DFT results

As measured, Cu2PbO2 (C2/c) has a volume of 15.08 Å³/atom (diffraction). Within PET-OMat-S (machine-learned potential), Cu₂PbO₂ (C2/c) is found to have a volume of 15.5 Å³/atom. A sheet of TiSnSSe3 (+2% uniaxial strain along a shortest lattice vector) was studied in r2SCAN (remark: doubtful), where its energy relative to the unstrained cell equals 3.446 meV/atom.